When monoclinic SrZnSO$_{5}$ (C2/c, No. 15) is calculated with r2SCAN meta-GGA (remark: without LO-TO splitting), the top zone-centre optical mode is 800 cm⁻¹.
We ran DFT (PBEsol) on trigonal TlScCdF$_{6}$ (P312, No. 149) (remark: without LO-TO splitting) and found that its top zone-centre optical mode is 471 cm⁻¹.
When AcCuF6 (C2/m) is calculated with HSE06 hybrid DFT, the atomic volume is 12.7 Å³ per atom.
When zinc-blende MgSe (F-43m) (+2.25% biaxial strain in the (111) plane, other dimensions held) is calculated with GW (G₀W₀@HSE06), the calculated lowest direct bandgap is 4.329 eV. Experimentally, unstrained MgSe (zinc blende, F-43m) has a band gap of 4.05 eV (300 K).
We ran HSE06 hybrid DFT on tetragonal TaWGeSi$_{3}$ (P4mm, No. 99) and found that its near-Fermi-level density of states (DOS, window half-width ≈ 0.2 eV) is 0.181 states/eV per atom.
We ran HSE06 hybrid DFT on trigonal Mg$_{4}$HgZnTe$_{6}$ (P3m1, No. 156) (remark: doubtful: two programs disagree under PBEsol) and found that its atomic volume is 33.3 Å³ per atom.
We ran PET-MAD-S 1.6 (machine-learned potential) on orthorhombic BaAl$_{2}$Se$_{2}$Te$_{2}$ (Cccm, No. 66) and found that its enthalpy of formation is -1.30 eV per atom.
When tetragonal germanium diselenide (I$\bar{4}$2d, No. 122) is calculated with r2SCAN meta-GGA, the lattice parameter along the a axis is 5.957 Å, the lattice constant c is 9.534 Å, the crystal density is 4.526 g/cc and the mean nearest-neighbour (NN) spacing is 2.372 Å. In experiments on it, a = 5.731, c = 9.691 Å (powder X-ray diffraction). In experiments on GeSe2 (layered, α-GeS2 type, P21/c), the density is 4.39 g/cm³.
We ran r2SCAN+D3(BJ)-ATM on trigonal Cs$_{2}$PdF$_{6}$ (P$\bar{3}$m1, No. 164) (20 GPa) and found that its lowest Γ-point phonon frequency excluding acoustic modes (imaginary reported as negative) is 104.5 cm⁻¹, its ε$_{∞}$ (isotropic average) is 3.345, its polarization-averaged long-wavelength refractive index is 1.829 and its birefringence n$_{∥}$ − n$_{⊥}$ relative to the optic axis is -0.005.
We ran HISS on CuAl (Pm-3m) (+1.6% biaxial strain in the (001) plane) (remark: doubtful) and found that its strain energy E$_{s}$ is 1.317 meV/atom.
When cubic Fe$_{3}$Ge (Pm$\bar{3}$m, No. 221) (-2% [111] uniaxial strain) is calculated with DFT (PBEsol), the magnetic moment per atom is 1.55 μB/atom. Measurements on unstrained Fe3Ge (cubic L1_2 (ε1), Pm-3m) find a saturation moment per atom of 1.65 μB (0 K).
When MnCuF6 (manganese copper fluoride) (R-3, no. 148) (on the lattice of MnAgF6) is calculated with DFT-LDA, the magnetic moment per atom is 0.37 μB/atom.